Pb5HgS6 (space group P-6m2); r²SCAN; average volume per atom 31 Å³/atom
Pb2TiSnO6 (space group P4mm), uniaxial [001] strain of -3.6%; LDA; average volume per atom 13 Å³/atom
fluorite cadmium fluoride, under biaxial strain of +2.4% in the (111) plane; LDA; average volume per atom 13 Å³/atom [expt.: unstrained CdF2 (Fm-3m): volume = 13.03 Å³/atom (diffraction)]
3R-MoSSe (space group R3m); SevenNet-0+D3(BJ) (machine-learned potential); average volume per atom 18 Å³/atom
InBSb2 (space group R3m); PET-OMAD-S (machine-learned potential); average volume per atom 25 Å³/atom
body-centered tetragonal indium; GGA-PBEsol; average volume per atom 26 Å³/atom [expt.: volume = 26.14 Å³/atom (diffraction)]
TiSi (space group Cmmm); MACE-MPA-0 (machine-learned potential); average volume per atom 14 Å³/atom
NiAs-type chromium monotelluride; r²SCAN; average volume per atom 24 Å³/atom [expt.: volume = 21.31 Å³/atom (diffraction)]
Bi2OSeTe (space group R3m); PBE+D3(BJ); average volume per atom 25 Å³/atom
PbTiO2Te (space group P4/mmm); GGA-PBE; average volume per atom 19 Å³/atom
NbWC2 (space group Pmmm), P = 3 GPa; LDA; average volume per atom 11 Å³/atom
Fe2Pt3Ni3 (space group P4mm), under biaxial strain of +1.5% in the (001) plane; EAM (force field); average volume per atom 12 Å³/atom
Mg2Cd2SeTe3 (space group Cm); r²SCAN; average volume per atom 33 Å³/atom
GeSb2S2Te2 (space group R3m), +1% biaxial strain in the (0001) plane; rev-vdW-DF2; average volume per atom 27 Å³/atom
CdZnSeTe (space group P3m1); PET-OMat-S (machine-learned potential); average volume per atom 30 Å³/atom
ScGaO3 (space group R32); GGA-PBE; average volume per atom 11 Å³/atom
HfSSe (space group P3m1); LDA; average volume per atom 22 Å³/atom
SnCSi6 (space group P-42m); RPBE; average volume per atom 19 Å³/atom
KFe2S6 (space group Fd-3m); GGA-PBE (remark: not the ground state); average volume per atom 21 Å³/atom
BaPbTi2O6 (space group P4/mmm); SevenNet-0 (machine-learned potential); average volume per atom 13 Å³/atom
YLuAl2O6 (space group P-3m1), P = 20 GPa; PET-OMat-S+D3(BJ) (machine-learned potential); average volume per atom 11 Å³/atom
YTaO4 (space group P-4m2); AM05; average volume per atom 11 Å³/atom [expt.: YTaO4 (P2/c): volume = 12.22 Å³/atom (diffraction)]
Ge2ZrTiO8 (space group P2), under biaxial strain of +0.75% in the (001) plane; GGA-PBE; average volume per atom 12 Å³/atom
Pt3NiAl4 (space group R3), under biaxial strain of +0.5% in the (0001) plane; GGA-PBEsol; average volume per atom 14 Å³/atom
CaFe2PAs (space group I4mm), -2% uniaxial strain along [100]; MACE-MPA-0 (machine-learned potential); average volume per atom 15 Å³/atom
hcp Cu (space group P63/mmc), +1.2% biaxial strain in the (11-20) plane; GGA-PBE; average volume per atom 12 Å³/atom [expt.: unstrained Cu (Fm-3m): volume = 11.49 Å³/atom (180 K, diffraction)]
copper(II) selenide (space group P63mc); LDA; average volume per atom 19 Å³/atom [expt.: CuSe (P63/mmc): volume = 19.31 Å³/atom (diffraction)]
ScSbSTe2 (space group Cm); GGA-PBEsol; average volume per atom 28 Å³/atom
SnGeSiS6 (space group Cc), under biaxial strain of -2% in the (001) plane; r²SCAN; average volume per atom 24 Å³/atom
Cd2HgS2Se (space group P3m1), under biaxial strain of +1.6% in the (0001) plane; PET-OMAD-S (machine-learned potential); average volume per atom 26 Å³/atom
TaNbN2 (space group P-6m2), -2% biaxial strain in the (0001) plane; GGA-PBE; average volume per atom 10 Å³/atom
chalcopyrite MgSnAs2 (space group I-42d); GGA-PBE; average volume per atom 29 Å³/atom